Simulation summary

## Sc3GaAl2P6 (C222, No. 21)
PBEsol results
remark: doubtful: the cell and its end members may not have kept one structure
energy of mixing from Ga2AlP3 and Sc2AlP3 in the C222 structure: -20.55 meV/atom

## ZrTa2Nb3 (P4/mmm), (110) surface, 4.7 Å film
PET-OMAD-S (machine-learned potential) results
surface energy: 2.04 J/m2

## Mg2HfSnO6 (R3), neutral Mg vacancy (site 1 of 2), 40-atom cell
DD-r2SCANH results
calculated widest gap near the Fermi level: 4.699 eV
calculated gap between filled and empty levels: 0.884 eV
net spin moment of the cell: 2 μB
largest spin moment on one atom: 0.373 μB

## Au4Zn (10-11) (R-3m, No. 166), film thickness 7.5 Å
r2SCAN results
work function: 4.77 eV

## Ag2SnSe3 (010) (Imm2, No. 44), film thickness 6.3 Å
HSE06 results
calculated band gap: 0.92 eV
experimental value: bulk Ag2SnSe3 (phase not stated): band gap = 0.81 eV (293 K, photoelectric gap, photoconductivity)

## Zr2AgAl (P4/mmm), neutral Al interstitial, 32-atom cell
rMS-RPBEl results
density of states within about 0.4 eV of the Fermi level: 0.705 states/eV per atom

## MgHf2Zr (P4mm)
r2SCAN results
density of states within about 0.4 eV of the Fermi level: 0.868 states/eV per atom

## WRuNi2 (100) (I-4m2, No. 119), film thickness 5.5 Å
GAM results
work function: 4.44 eV

## AsO (P-1, No. 2)
rVV10 results
density: 4.734 g/cm³
mean distance to the nearest neighbour: 1.901 Å
mean distance from O to its 2 nearest neighbours: 1.901 Å

## SrMnGe (100) (P4/nmm, No. 129), film thickness 9.9 Å
PBEsol results
surface energy: 1.03 J/m2

## Sc4Hf3TaN8 (R-3m, No. 166), O_N defect (next to 3 Hf and 3 Sc), on 1 of 16 sublattice sites
HSE06 results
density of states within about 0.4 eV of the Fermi level: 0.207 states/eV per atom

## Zr10Mo10B2C13 (P-1, No. 2), near configuration
vdW-DF2 results
density of states within about 0.4 eV of the Fermi level: 0.464 states/eV per atom

## U3Si (I4/mcm)
r2SCAN results
volume: 18.9 Å³/atom
experimental value: volume = 19.77 Å³/atom (diffraction)

## AuAg2 (I4_1/amd, No. 141), Ag_Au⁰ defect, supercell size: 24 atoms
r2SCAN results
mean outward shift of the defect site's first shell of neighbours: -0.001 Å
largest shift of a host atom: 0.014 Å

## ScZn2Ga (P4/mmm), Sn substituting for Ga, 1 in 8
PBEsol results
density of states within about 0.4 eV of the Fermi level: 0.514 states/eV per atom

## Rb3KGa4H4 (Pm)
r2SCAN results
energy of formation: -0.23 eV/atom